Simulation summary

Formula & Space group & Theory & Mean atomic volume [Å3/atom] & experiment \\
\hline
Rb₃KBi₂O₅ & Cm, no. 8 & DFT (r2SCAN) & 23.7 & - \\
La₃Rh₂Cu₂Ge₂Si₂ & Immm, no. 71 & DFT (r2SCAN) & 19.8 & - \\
Ni₃Pt₂ & P1̄, no. 2 & DFT (r2SCAN) & 12.7 & - \\
Ti₂PtSi₂ & C2/m, no. 12 & DFT (r2SCAN) & 15.1 & - \\
MnSnF6 & R-3 & r2SCAN+U & 14.5 & volume 14.93 Å³/atom (diffraction) \\
V₂CrFe & Fm3̄m, no. 225 & DFT (r2SCAN) & 12.7 & - \\
Ca3LaMg2 & Pmc21 & DFT (r2SCAN) & 34.9 & - \\
Sc4Bi2PSe & P2/m & DFT (r2SCAN) & 23.1 & - \\
MgZrAu₂ & P4/mmm, no. 123 & DFT (r2SCAN) & 18.6 & - \\
CsNa₂P & Pmmn, no. 59 & r2SCAN+rVV10 & 31.2 & - \\
SrPtZn6 & P4/mmm & DFT (r2SCAN) & 18.9 & - \\
Sr₂In₇Ga & P4̄m2, no. 115 & DFT (r2SCAN) & 28.4 & - \\
C₄H₇N₃O₂S & P2/c, no. 13 & r2SCAN+rVV10 & 9.2 & volume 9.54 Å³/atom (200 K, diffraction) \\
Ni₂CoSb & P4/mmm, no. 123 & DFT (r2SCAN) & 12.7 & - \\
CaZr(PO₄)₂ & C2/m, no. 12 & DFT (r2SCAN) & 13.2 & - \\
Y3As2S & P-3m1 & DFT (r2SCAN) & 23.5 & - \\
CsLi2TlBr6 & P1 & r2SCAN+rVV10 & 31.6 & - \\
Cu₂TiF₈ & C2/m, no. 12 & r2SCAN+U & 11.8 & - \\
RaAgF₆ & R3̄m, no. 166 & DFT (r2SCAN) & 15.6 & - \\
YRh₄Bi & F4̄3m, no. 216 & DFT (r2SCAN) & 17.6 & - \\
CsBaAu3H6 & R3 & DFT (r2SCAN) & 23.0 & - \\
AgPdAuO4 & Imma & DFT (r2SCAN) & 13.3 & - \\
Y₆Pd₂N & P2₁/c, no. 14 & DFT (r2SCAN) & 24.2 & - \\
Zn2Ga8Al3 & Cmmm & DFT (r2SCAN) & 18.1 & - \\
C₁₂H₆Br₂Cu₂FeN₈ & C2/c, no. 15 & r2SCAN+rVV10 & 12.7 & - \\
YRh3Ga2 & P6/mmm & DFT (r2SCAN) & 16.8 & - \\
La2PdGa & Amm2 & DFT (r2SCAN) & 26.8 & - \\
C₈H₅CrNO₃ & P2₁/c, no. 14 & r2SCAN+rVV10 & 10.8 & - \\
Cs6CdO4 & P63mc & r2SCAN+rVV10 & 25.6 & - \\
NiPt₂Si₄ & R3̄m, no. 166 & DFT (r2SCAN) & 14.9 & - \\
Sr₂MgAg₇ & P4̄m2, no. 115 & DFT (r2SCAN) & 23.4 & - \\
Hf₂TiInC & P4/mmm, no. 123 & DFT (r2SCAN) & 17.3 & - \\